With r2SCAN, we obtain for Mg2LaAgF8 (space group #139) a low-frequency dielectric constant of 14.
With PBEsol, we obtain for AlB2-type MgB2 (space group P6/mmm) an average distance an electron travels between collisions at 300 K of 19.39 nm.
With r2SCAN, we obtain for wurtzite beryllium telluride (under biaxial strain of -1.2% in the (0001) plane) a volume per atom of 22 Å³ per atom.
With PBEsol, we obtain for V2Pd8NiRu (space group C2/m) (+1.6% uniaxial strain along [010]) a DOS within ~0.4 eV of EF of 1.090 states/eV per atom, a strain energy per atom of 2.212 meV/atom and an applied uniaxial stress (σ > 0 for tension) of 3.144 GPa.
With HSE06, we obtain for Rb2PdF5 (space group #123) a DOS within ~0.2 eV of EF of 0.055 states/eV per atom.
With HISS, we obtain for Sr2NiCuP2 (space group #187) a volume per atom of 20 Å³ per atom.
Calculations on Nb2Ru (space group #123) with HSE06 yield a volume per atom of 16 Å³ per atom.
Calculations on IrRh4Al5 (space group #83) with HSE06 yield a DOS within ~0.2 eV of EF of 0.190 states/eV per atom.
With r2SCAN, we obtain for YPt4CuGa2 (space group P4/mmm) a ΔHf of -0.7 eV atom⁻¹.
Calculations on ordered Ga0.75Al0.25P (space group #25) with PBEsol yield a volume per atom of 20 Å³ per atom.
With LDA, we obtain for GaAl2As3 (space group #156) a volume per atom of 22 Å³ per atom.
Calculations on Sc2TiNbO7 (space group #8) with PBEsol yield a minimum optical phonon frequency ω_min at the Γ point (imaginary modes negative) of 96.72 1/cm.
With r2SCAN, we obtain for Na3Sr3AsSb2 (space group #189) (at p = 4.5 GPa) a low-frequency dielectric constant of 13.
Calculations on HfIrRhIn (space group #119) with r2SCAN yield a ΔHf of -0.8 eV atom⁻¹.
Calculations on HfZrTiS6 (space group #149) (in the HfZrTiSe6 lattice) with r2SCAN+D3(BJ) (remark: without LO-TO splitting) yield a highest Γ-point phonon frequency of 318 1/cm.
Calculations on Al3PAsSb (space group Cm) with HSE06 yield a theoretical VBM–CBM gap of 1.3 eV.
Experiment gives unstrained GaN (P63mc) a volume of 11.52 Å³/atom (diffraction). With PET-OMAD-S (machine-learned potential), we obtain for rock-salt gallium(III) nitride (uniaxial strain ∥ [001]: +1%) a volume per atom of 9 Å³ per atom.
Calculations on Rb2CdFCl3 (space group #71) with HSE06 yield a ΔHf of -2.0 eV atom⁻¹.
Calculations on K2SnMg2Te4 (space group C2/m) with PBEsol yield an electron effective mass m* of 0.44 mₑ.
With r2SCAN, we obtain for ordered W0.5Mo0.5Si0.5Ge1.5 (space group #8) (uniaxial strain ∥ [100]: -0.5%) a minimum optical phonon frequency ω_min at the Γ point (imaginary modes negative) of 126.3 1/cm.
With r2SCAN, we obtain for rhombohedral Ba2BiSbO6 (under biaxial strain of -1% in the (0001) plane) a minimum optical phonon frequency ω_min at the Γ point (imaginary modes negative) of -39.93 1/cm, an average high-frequency dielectric constant of 4.880, a directionally averaged long-wavelength refractive index of 2.209 and a Δn (ne − no) of -0.012.
Calculations on RbAu3Si (space group R3m) (+0.5% biaxial strain in the (11-20) plane) with PET-OMat-S (machine-learned potential) yield a volume per atom of 24 Å³ per atom.
Calculations on Al3BN4 (space group #215) (+1% biaxial strain parallel to (110), zero out-of-plane strain) with r2SCAN+D4 yield a minimum optical phonon frequency ω_min at the Γ point (imaginary modes negative) of 348.9 1/cm, an average high-frequency dielectric constant of 4.510 and a directionally averaged long-wavelength refractive index of 2.124.
With optB88-vdW, we obtain for Nb3WSn2 (space group #38) a DOS within ~0.2 eV of EF of 0.535 states/eV per atom.